DFT results

Q: What does MEAM (force field) give for MnFeNi2 [Imm2] (+1% biaxial strain in the (001) plane)?
A: The average volume per atom is 11.7 Å³/atom.

Task: estimate the r²SCAN result for rhombohedral CNSi2 [R-3m, No. 166] (remark: doubtful: it includes the strain energy of another functional's geometry).
Answer: formation energy per atom 0.33 eV atom⁻¹

Task: estimate the SCAN result for rhombohedral Ba2STe [R-3m, No. 166].
Answer: calculated band gap Eg 1.84 eV

Q: What does PBEsol give for cubic CoCr4MgO8 [F-43m, No. 216] (remark: not the ground state)?
A: The highest spin magnetic moment among all atomic sites is 2.852 Bohr magnetons.

Q: What does PBEsol give for rhombohedral AsAu3Se3 [R3c, No. 161]?
A: The harmonic mean of the directional hole effective masses is 0.478 m0.

Task: estimate the GW (G₀W₀@PBEsol) result for 4H-carborundum (under biaxial strain of +1.2% in the (0001) plane).
Answer: calculated band gap Eg 3.04 eV
Experimentally, unstrained SiC (4H, P63mc) has a band gap of 3.26 eV (indirect).

Q: What does r²SCAN give for wolframite nickel(II) tungstate?
A: The net magnetic moment μ is 0.33 Bohr magnetons per atom.

Task: estimate the rVV10 result for rhombohedral HgSeSnTe [R3m, No. 160].
Answer: formation energy per atom -0.20 eV atom⁻¹

Task: estimate the PBEsol result for BaB6 [Pm-3m] (-2.4% biaxial strain in the (110) plane).
Answer: average volume per atom 10.5 Å³/atom
As measured, unstrained BaB6 (Pm-3m) has a volume of 11.11 Å³/atom (diffraction).

Task: estimate the rev-vdW-DF2 result for trigonal Mo3Se2Te6W [P3m1, No. 156] (-1.5% [1-100] uniaxial strain).
Answer: unit cell dimension a 3.440 Å, c-axis lattice parameter 27.68 Å, crystallographic density Dx 8.092 g/cc, mean nearest-neighbour distance 2.662 Å, shortest Te–neighbor distance in the first coordination shell 2.710 Å and longest Te bond length in the first coordination shell 2.731 Å

Task: estimate the PBEsol result for rhombohedral In3O6Sc [R3, No. 146] (under biaxial strain of +3% in the (0001) plane).
Answer: perpendicular strain ε⊥ along the (0001) normal -3.022 %

Task: estimate the PBE result for Heusler MnFe2Al [Fm-3m] (remark: not the ground state; doubtful).
Answer: DOS within ~0.2 eV of EF 0.366 states/eV per atom and spin polarization near the Fermi level 79.15 %